Simulation summary

GeS, atomically thin sheet, biaxial in-plane strain ε = -0.75% by GGA-PBE → electron affinity 3.36 eV
2H-YCuO₂, 9 GPa by GGA-PBE (remark: doubtful) → hole mass (harmonic mean over directions) 6.707 m_e
ZrWS₄ (P6̄m2, hexagonal) by GFN1-xTB (tight binding) (remark: doubtful: it relaxed to a cell whose proportions differ from the given one's by over 8%) → lowest optical phonon at the zone centre (negative if imaginary) 23.72 cm⁻¹
WP2 (C2/m), +1.2% uniaxial strain along [001] by r2SCAN meta-GGA → lattice constant a 8.477 Å, lattice constant b 3.181 Å, lattice constant c 7.564 Å, density 9.205 g/cm³, mean distance to the nearest neighbour 2.387 Å, shortest distance from W to its first shell of neighbours 2.483 Å; vs lab value: WP2 (alpha, monoclinic OsGe2-type, C2/m): a = 8.49, b = 3.162, c = 7.456 Å (single crystal, single-crystal X-ray diffraction, on the paper's own axes); unstrained WP2 (α, C2/m): density 9.3 g/cm³
AuCu (Pmmn) by GGA-PBEsol (remark: doubtful) → lattice constant a 2.801 Å, lattice constant c 5.728 Å
ordered Ga₀.₅Al₀.₅As₀.₅Sb₀.₅ (P3m1, trigonal), -1.6% (0001) biaxial strain by GW (G₀W₀@PBE) → computed smallest direct gap 0.903 eV
ordered Hg₀.₅Cd₀.₅CO₃ (R3̄, rhombohedral) by GGA-PBE → formation energy -1.17 eV/atom
ordered WSe₁.₂₅Te₀.₇₅ (Cm, monoclinic) by MACE-MPA-0+D3(BJ) (machine-learned potential) → bulk modulus 65 GPa
W₂MoTaN₄ (P3m1, trigonal), -1.2% axial strain in the [11̄00] direction by SevenNet-l3i5 (machine-learned potential) → energy relative to the unstrained cell 1.372 meV/atom, uniaxial stress, positive in tension -3.492 GPa
zincblende CdS, biaxially strained by -1.5% in the (001) plane, cell otherwise fixed by HSE06 hybrid DFT → computed smallest direct gap 1.896 eV; vs lab value: unstrained CdS (zincblende, F-43m): band gap 2.4 eV (300 K, direct)
In3GaPSb2As (Pmm2), -3% uniaxial strain along [001] by PBE+D3 → volume 30.0 Å³/atom
9R-ZnS by GGA-PBEsol → lattice constant a 3.786 Å, lattice constant c 27.91 Å, density 4.204 g/cm³, mean distance to the nearest neighbour 2.320 Å, shortest distance from Zn to another atom 2.319 Å; vs lab value: a = 3.82, c = 28.08 Å (9R, hexagonal axes), density 4.13 g/cm³ (matraite (3R), calculated from cell for pure ZnS, X-ray)
CuPt-ordered InGaP2 (R3m) by GGA-PBEsol → lattice constant a 3.998 Å, lattice constant c 19.68 Å, density 4.507 g/cm³, mean distance to the nearest neighbour 2.402 Å, shortest distance from P to its first shell of neighbours 2.347 Å, longest distance from P to its first shell of neighbours 2.542 Å
high tridymite (SiO₂) by Vashishta (force field) → volume 17.1 Å³/atom; vs lab value: volume 15.23 Å³/atom (diffraction)
orthorhombic CaCl₂ (Pnnm, orthorhombic) by PBEsol0 (remark: doubtful: the cell may not be fully relaxed) → computed band gap 7.63 eV; vs lab value: band gap 10.5 eV (single crystal, XPS and quantum yield)
TaMo₇ (C2/m, monoclinic), 16 GPa by GGA-PBE → density of states within about 0.2 eV of the Fermi level 0.543 states/eV per atom
ScInSn (F4̄3m, cubic) by r2SCAN meta-GGA (remark: doubtful: the cell is unstable against strain in DFT) → elastic constant C11 29.70 GPa, elastic constant C12 57.97 GPa, elastic constant C44 -31.31 GPa
B1 InN, -2.25% (001) biaxial strain by GFN1-xTB (tight binding) → volume 13.8 Å³/atom; vs lab value: unstrained InN (P63mc): volume 15.39 Å³/atom (diffraction)
MoB₄ (Immm, orthorhombic) by GGA-PBEsol → volume 8.4 Å³/atom
MnCoPt₂ (Pmmm, orthorhombic) by PET-OMat-S (machine-learned potential) → volume 14.1 Å³/atom
pyrite-type PtBi₂ (Pa3̄, cubic) by r2SCAN meta-GGA → density of states within about 0.4 eV of the Fermi level 0.329 states/eV per atom
Rb₄Pd₃Ni₃S₈ (C2, monoclinic), +2% (001) biaxial strain by SevenNet-0 (machine-learned potential) → energy relative to the unstrained cell 1.787 meV/atom, mean in-plane stress, positive in tension 0.588 GPa
Ba2MgCl4I2 (I4/mmm), at 2 GPa by GGA-PBEsol → computed band gap 3.35 eV
SrTiO₃ (Amm2, orthorhombic) by HSE06 hybrid DFT → computed band gap 3.36 eV; vs lab value: SrTiO3 (perovskite): band gap 3.2 eV (indirect, approximate)